Calculated properties

In the lab, CuCrO2 (R-3m) shows an ordered moment of 2.8 μB (single crystal, for Cr, 5 K, neutron diffraction).
Q: What does HSE06 give for CuCrO2 (C2/m)?
A: The highest Cr on-site moment magnitude within atom-centered spheres is 2.47 μ_B.